First-principles data

## orthorhombic TaNbN₂ (space group Pmm2)
DFT (r2SCAN) results
unit-cell parameter a: 2.883 Å
b: 2.947 Å
unit cell dimension c: 10.21 Å
D_calc: 11.56 g/cm3
average distance from each atom to its closest neighbor: 2.223 Å
closest atom–atom distance: 2.210 Å

## Al3AsSb2 (space group I-4m2)
DFT-LDA results
remark: doubtful
unit-cell parameter a: 4.205 Å
unit cell dimension c: 17.82 Å

## C54 TiSi₂
DFT (PBE) results
unit-cell parameter a: 4.802 Å
b: 8.253 Å
unit cell dimension c: 8.572 Å
D_calc: 4.068 g/cm3
average distance from each atom to its closest neighbor: 2.543 Å
closest atom–atom distance: 2.535 Å
measured: a = 4.8, b = 8.27, c = 8.55 Å (quoted from Rosenkranz and Frommeyer, on the paper's own axes), density 3.9 g/cm³ (orthorhombic)

## W (space group Im-3m)
DFT (PBEsol) results
unit-cell parameter a: 3.156 Å
measured: a = 3.165 Å (powder, X-ray diffraction standard value)

## orthorhombic Ge₄Si (space group Imm2)
DFT (PBEsol) results
unit-cell parameter a: 3.977 Å
b: 19.86 Å
unit cell dimension c: 5.614 Å
D_calc: 4.771 g/cm3
average distance from each atom to its closest neighbor: 2.419 Å
average nearest-neighbor distance around Si (CN = 4): 2.408 Å

## trigonal MgZn₂O₃ (space group P3m1), substitutional Au on the Mg site (site 1 of 2), 1 in every 6 substituted
DFT (PBE) results
unit-cell parameter a: 3.293 Å
unit cell dimension c: 15.97 Å
mean dopant–neighbour distance over the 4 closest atoms: 2.262 Å
relative change in volume per atom: 1.782 %

## tetragonal InGaY₂N₄ (space group P-42m), substitutional Zn on the In site, 1 in every 4 substituted
DFT (PBE) results
unit-cell parameter a: 5.102 Å
unit cell dimension c: 4.852 Å
mean dopant–neighbour distance over the 4 closest atoms: 2.149 Å
relative change in volume per atom: -1.594 %

## MgZn3O4 (space group P3m1), N substituting for O (site 4 of 4), 1 in 16
DFT (r2SCAN) results
unit-cell parameter a: 3.235 Å
unit cell dimension c: 10.44 Å
mean dopant–neighbour distance over the 4 closest atoms: 1.968 Å
relative change in volume per atom: 0.192 %

## trigonal LiAuSn₂ (space group P-3m1), substitutional Cd on the Li site, 1 in every 9 substituted
DFT (r2SCAN) results
unit-cell parameter a: 4.382 Å
unit cell dimension c: 5.538 Å
mean dopant–neighbour distance over the 8 closest atoms: 2.991 Å
relative change in volume per atom: 0.961 %

## hexagonal BiTeCl (space group P6₃mc), with -1% equibiaxial strain parallel to (0001) in the ordered crystal's frame
PBE+D3(BJ) results
unit-cell parameter a: 4.202 Å
unit cell dimension c: 12.59 Å
measured: BiTeCl (hexagonal layered low-pressure phase, P63mc): a = 4.245, c = 12.399 Å (single crystal, single-crystal XRD)

## tetragonal Sr₂TiHfO₆ (space group I4/m)
DFT (PBEsol) results
unit-cell parameter a: 5.600 Å
unit cell dimension c: 8.042 Å
D_calc: 6.551 g/cm3
average distance from each atom to its closest neighbor: 2.098 Å
average nearest-neighbor distance around Sr (CN = 12): 2.822 Å

## orthorhombic Li₂Ga (space group Cmcm)
DFT (PBEsol) results
remark: doubtful
unit-cell parameter a: 4.496 Å
b: 9.474 Å
unit cell dimension c: 4.314 Å
measured: a = 4.562, b = 9.542, c = 4.364 Å (X-ray diffraction, on the paper's own axes)

## monoclinic HfZrO₄ (space group Pc), substitutional F on the O site (site 4 of 4), 1 in every 16 substituted
DFT (PBEsol) results
unit-cell parameter a: 5.133 Å
b: 5.175 Å
unit cell dimension c: 5.304 Å
mean dopant–neighbour distance over the 3 closest atoms: 2.187 Å
relative change in volume per atom: 0.692 %

## Si, (001) film, roughly 10 angstroms thick
DFT (PBEsol) results
unit-cell parameter a: 4.766 Å
average distance from each atom to its closest neighbor: 2.421 Å
out-of-plane distance between the outermost atoms: 8.766 Å

## trigonal In₃P₂As (space group P3m1)
DFT (PBEsol) results
unit-cell parameter a: 4.198 Å
unit cell dimension c: 10.29 Å

## tetragonal Sr₃Hg₂ (space group P4/mbm)
DFT (PBE) results
unit-cell parameter a: 9.112 Å
unit cell dimension c: 4.492 Å
D_calc: 5.912 g/cm3
average distance from each atom to its closest neighbor: 3.465 Å
closest atom–atom distance: 3.454 Å
measured: a = 8.883, c = 4.553 Å (U3Si2 type)

## monoclinic Ca₃MnO₄ (space group C2/m), +0.5% biaxial epitaxial strain on (010), i.e. {110} referred to the cubic parent cell
DFT (PBEsol) results
unit-cell parameter a: 10.98 Å
b: 3.304 Å
unit cell dimension c: 5.771 Å

## tetragonal InAlN₂ (space group I-42d)
DFT (r2SCAN) results
unit-cell parameter a: 4.708 Å
unit cell dimension c: 9.184 Å

## trigonal Si₂CGe (space group P3m1)
DFT (PBE) results
unit-cell parameter a: 3.469 Å
unit cell dimension c: 5.975 Å

## cubic TiNbCo₄ (space group F-43m), substitutional Ta on the Nb site, 1 in every 4 substituted
DFT (PBE) results
unit-cell parameter a: 6.681 Å
mean dopant–neighbour distance over the 16 closest atoms: 2.799 Å
relative change in volume per atom: -0.025 %

## orthorhombic Ge₃Si₃N₈ (space group Imm2)
DFT (PBE) results
unit-cell parameter a: 5.692 Å
b: 5.716 Å
unit cell dimension c: 8.068 Å

## cubic PtAs₂ (space group Pa-3)
DFT (r2SCAN) results
unit-cell parameter a: 6.009 Å
D_calc: 10.56 g/cm3
average distance from each atom to its closest neighbor: 2.447 Å
average nearest-neighbor distance around Pt (CN = 6): 2.509 Å
measured: a = 5.94 Å (sperrylite, pyrite type, X-ray diffraction), density 10.78 g/cm³ (sperrylite, from X-ray cell)

## CdHg5S6 (space group Pm)
DFT (PBE) results
unit-cell parameter a: 7.321 Å
b: 4.232 Å
unit cell dimension c: 10.36 Å
D_calc: 6.766 g/cm3
average distance from each atom to its closest neighbor: 2.586 Å
lattice angle β of the conventional cell: 90.05 degrees

## monoclinic NiCuAl (space group Cm)
DFT (PBE) results
unit-cell parameter a: 10.72 Å
b: 2.730 Å
unit cell dimension c: 5.202 Å
D_calc: 6.684 g/cm3
average distance from each atom to its closest neighbor: 2.483 Å
lattice angle β of the conventional cell: 103.3 degrees

## 3C-GeC, substitutional P on the C site, 12.5% P substitution
DFT (r2SCAN) results
unit-cell parameter a: 4.685 Å
mean dopant–neighbour distance over the 4 closest atoms: 2.252 Å
relative change in volume per atom: 7.641 %

## güggenite (MgCu₂O₃)
DFT (PBEsol) results
unit-cell parameter a: 4.021 Å
b: 9.318 Å
unit cell dimension c: 3.180 Å
D_calc: 5.558 g/cm3
average distance from each atom to its closest neighbor: 1.925 Å
closest atom–atom distance: 1.890 Å
measured: a = 4, b = 9.35, c = 3.19 Å (diffraction, on the paper's own axes)

## tetragonal WGe₂ (space group I4/mmm)
DFT (r2SCAN) results
unit-cell parameter a: 3.323 Å
unit cell dimension c: 8.186 Å
measured: a = 3.337, c = 8.276 Å (MoSi2 type, W-rich limit of homogeneity range, quenched from 77 kbar synthesis, X-ray powder diffraction)

## monoclinic WGeSi (space group C2/m), substitutional Ga on the Si site, 1 in every 12 substituted
DFT (PBEsol) results
unit-cell parameter a: 8.667 Å
b: 3.261 Å
unit cell dimension c: 6.519 Å
mean dopant–neighbour distance over the 10 closest atoms: 2.690 Å
relative change in volume per atom: 0.464 %

## monoclinic CuGaW₂O₈ (space group P2), substitutional N on the O site (site 3 of 4), 6.25% N substitution
DFT (r2SCAN) results
unit-cell parameter a: 4.596 Å
b: 5.688 Å
unit cell dimension c: 4.914 Å
mean dopant–neighbour distance over the 3 closest atoms: 1.919 Å
relative change in volume per atom: 0.131 %

## rhombohedral Ga₂NAs (space group R3m)
DFT (PBEsol) results
unit-cell parameter a: 3.576 Å
unit cell dimension c: 18.06 Å
D_calc: 5.687 g/cm3
average distance from each atom to its closest neighbor: 2.090 Å
closest atom–atom distance: 1.945 Å

## pyrite-type NiS₂
DFT (PBEsol) results
unit-cell parameter a: 5.520 Å
measured: a = 5.676 Å (135 K, diffraction)

## Ag2CuSn (space group Pmm2), Ga substituting for Sn (site 1 of 2), 12.5% Ga
DFT (PBE) results
unit-cell parameter a: 4.677 Å
b: 6.010 Å
unit cell dimension c: 5.028 Å
mean dopant–neighbour distance over the 12 closest atoms: 2.860 Å
relative change in volume per atom: -1.375 %